Calculated properties

Task: estimate the r2SCAN result for Ni4Al (P4/mmm).
Answer: computed energy band gap 0.00 eV

Q: What does HSE06 give for K2CO3 (P2_1/c)?
A: The computed energy band gap is 5.96 eV.

Task: estimate the GW (G0W0 from r²SCAN) result for BaDy2O4 (Pnma) (remark: 4f levels left out).
Answer: computed energy band gap 5.41 eV

Q: What does HSE06 give for Mg2CdTeSe2 (Cmc21)?
A: The computed energy band gap is 2.82 eV.

Task: estimate the r2SCAN result for Rb2Se2O5 (P1).
Answer: computed energy band gap 3.91 eV

Task: estimate the HSE06 result for BeZnGe2As4 (I-4).
Answer: computed energy band gap 1.30 eV

As measured, GaAl2N3 (alloy, P63mc) has a band gap of 4.87 eV (film, optical transmittance and reflectance).
Task: estimate the HSE06 result for GaAl2N3 (Cmc2_1).
Answer: computed energy band gap 4.80 eV

Task: estimate the HSE06 result for BaSr5Nb36O96 (C2).
Answer: computed energy band gap 3.37 eV

Q: What does r²SCAN+rVV10 give for TmMg2Sn (P4/mmm) (remark: 4f levels left out)?
A: The computed energy band gap is 0.00 eV.

Task: estimate the HSE06 result for Sr3(BO3)2 (R-3c).
Answer: computed energy band gap 6.29 eV

Q: What does r2SCAN give for CaAl2Si6O16 (P1)?
A: The computed energy band gap is 5.72 eV.

As measured, NaInS2 (R-3m) has a band gap of 2.3 eV.
Q: What does an optimally tuned hybrid with spin-orbit coupling give for NaInS2 (R-3m)?
A: The computed energy band gap is 3.24 eV.

Task: estimate the HSE06 result for K2AgAs (Cmcm).
Answer: computed energy band gap 1.72 eV

Experimentally, SrSnO3 (Pnma) has a band gap of 3.9 eV (powder, 295 K, UV-Vis-NIR reflectance).
Task: estimate the r²SCAN+rVV10 result for orthorhombic SrSnO3 (Pnma).
Answer: computed energy band gap 2.70 eV

Experimentally, Ni2ZrGa (Fm-3m) has a band gap of 0 eV (a metal, no gap).
Task: estimate the r2SCAN result for Heusler Ni2ZrGa (no spin).
Answer: computed energy band gap 0.00 eV

Task: estimate the HSE06 result for ScWO4 (P-1).
Answer: computed energy band gap 2.03 eV

Q: What does DD-r²SCANH with spin-orbit coupling give for Rb2CuTaS4 (Fddd)?
A: The computed energy band gap is 4.35 eV.

Q: What does HSE06 give for Al4CO4 (Cmc21)?
A: The computed energy band gap is 5.18 eV.

Q: What does DD-r²SCANH with spin-orbit coupling give for Ag2HgSiTeS3 (Cm)?
A: The computed energy band gap is 1.24 eV.

Task: estimate the r2SCAN result for ScMg2Ni (Cmcm).
Answer: computed energy band gap 0.00 eV

Experiment gives In0.5Ga1.5O3 (alloy) a band gap of 4.55 eV (PLD film).
Q: What does GW (G0W0 from r²SCAN) give for ordered In0.5Ga1.5O3 (P-1) (start: r²SCAN)?
A: The computed energy band gap is 4.37 eV.

Q: What does HSE06 give for ScMoO4 (C2/m)?
A: The computed energy band gap is 1.83 eV.

Measurements on ZnSnO3 (R-3) find a band gap of 3.7 eV (powder, optical absorption).
Task: estimate the G0W0 with spin-orbit coupling result for ilmenite-type ZnSnO3 (R-3).
Answer: computed energy band gap 3.74 eV

Task: estimate the r²SCAN+rVV10 result for Rb2CdSiTe4 (I-42m).
Answer: computed energy band gap 1.44 eV

Q: What does r2SCAN give for BaGeTeO6 (P-6c2)?
A: The computed energy band gap is 3.90 eV.

Q: What does r2SCAN give for Ho2MoC2 (P4_2/mnm) (remark: 4f levels left out)?
A: The computed energy band gap is 0.00 eV.

Q: What does DD-RSH-CAM with spin-orbit coupling give for wolframite-type ScTaO4 (P2/c)?
A: The computed energy band gap is 6.97 eV.

Experimentally, GaAs0.75P0.25 (alloy, F-43m) has a band gap of 1.72 eV (film, photoluminescence).
Q: What does r²SCANh give for ordered GaAs0.75P0.25 (P-43m)?
A: The computed energy band gap is 1.81 eV.

Task: estimate the HSE06 result for CuGa2AsTe2 (I-4m2).
Answer: computed energy band gap 0.86 eV

Q: What does HSE06 give for Ho3SbO7 (Cmcm) (remark: 4f levels left out)?
A: The computed energy band gap is 4.74 eV.

Task: estimate the B3LYP result for delafossite CuAlO2 (R-3m).
Answer: computed energy band gap 3.82 eV

Q: What does DD-r²SCANH with spin-orbit coupling give for NaGaSiO4 (Pna2_1)?
A: The computed energy band gap is 8.35 eV.